Simulation summary

We ran LDA on a 2D sheet of GeSb2SeTe3 in R3m (1 layer) (remark: doubtful) and found that its electron affinity χ is 4.42 eV. When a 2D sheet of 2H beta-GaSe (3 layers) is calculated with PBEsol+D3(BJ)+SOC, the ionization potential is 5.31 eV. Measurements on GaSe (P-6m2) find an ionisation energy of 5.4 eV (ultraviolet photoemission in ultrahigh vacuum).